AlSb by revPBE -> average volume per atom 30.9 Å³/atom; vs experiment: volume 28.86 Å³/atom (diffraction)